We ran DFT (r2SCAN) on CuFeVS4 (P-42c) and found that its formation enthalpy is -0.7 eV/atom.

When tetragonal CsNaCo₄As₄ (cesium sodium cobalt arsenide) (P4/mmm, #123) is calculated with DFT (r2SCAN), the shear modulus is 30 GPa and the Young's modulus (Y) is 75 GPa.

We ran DFT (r2SCAN) on CsCl-type CuY and found that its formation enthalpy is -0.2 eV/atom. Measurements on CuY (Pm-3m) find a formation enthalpy of -39 kJ/mol.

We ran DFT (r2SCAN) on hexagonal Ru₃Zr₃SiAs₂ (P-62m, #189) and found that its total magnetic moment per atom is 0.0 Bohr magnetons per atom.

We ran DFT (r2SCAN) on Y2ZnS4 (Fd-3m) and found that its shear modulus is 32 GPa and its Young's modulus (Y) is 84 GPa.

We ran hybrid DFT (HSE06) on monoclinic Bi₄Al₃I₁₃ (bismuth aluminum iodide) (Cm, #8) and found that its computed direct band gap is 1.78 eV.

When monoclinic Rb₃K₇Cd₃O₈ (rubidium potassium cadmium oxide) (Cm, #8) is calculated with DFT (PBEsol), the density is 3.93 g/cm3.

We ran DFT (PBE) on ErMoB4 (Cmmm) and found that its density is 8.11 g/cm3 and its Fermi-level density of states is 0.06 per eV per atom.